HSE06@PBE gives BaPbZr2O6 (space group Amm2) a calculated bandgap energy of 5.16 eV.
DFT-PBE gives Cu6P3As (space group No. 166) a calculated bandgap energy of 0.00 eV.
AM05 gives Pt5Ni3Ge2Si6 (space group No. 6) (+2.25% uniaxial strain along [100]) a calculated bandgap energy of 0.00 eV.
DFT-PBE predicts that NaMoN3 (space group No. 221) has a calculated bandgap energy of 0.00 eV.
r2SCAN+rVV10 predicts that TiMoSTe3 (space group No. 156) (-2.25% uniaxial strain along [0001], other dimensions held) (remark: doubtful: so small a gap may close between the k-points) has a calculated bandgap energy of 0.03 eV.
DFT (LDA) gives MoP (space group No. 194) a calculated bandgap energy of 0.00 eV. In experiments on MoP (P-6m2), the band gap is 0 eV (a metal, no gap).
BLYP gives Ta6CN2 (space group P312) (+1.6% biaxial strain in the (10-10) plane) a calculated bandgap energy of 0.00 eV.
DFT (LDA) gives In2GaAsSb2 (space group No. 6) a calculated bandgap energy of 0.00 eV.
GW (G0W0@LDA) predicts that ZrSiO4 (space group Cmmm) has a calculated bandgap energy of 3.39 eV. In experiments on ZrSiO4 (I41/amd), the band gap is 7.1 eV (estimate from synchrotron-excited luminescence spectra).
DFT-PBEsol predicts that In2PAs (space group No. 115) (remark: doubtful: so small a gap may close between the k-points) has a calculated bandgap energy of 0.06 eV.
DFT-PBE gives ScInO3 (space group No. 12) a calculated bandgap energy of 3.00 eV.
HSE06@PBE predicts that GeHf5N8 (space group I-4) has a calculated bandgap energy of 2.98 eV.